defect chalcopyrite CdGa2Te4 [I-4], -0.75% uniaxial strain along [001] / PBE / volume: 33 A^3/atom; vs observed: unstrained CdGa2Te4 (I-4): volume = 31.32 Å³/atom (diffraction)
ZrHfGe2O8 [P422, #89], +2.4% biaxial strain in the (001) plane / PET-OMAD-S (machine-learned potential) / volume: 11 A^3/atom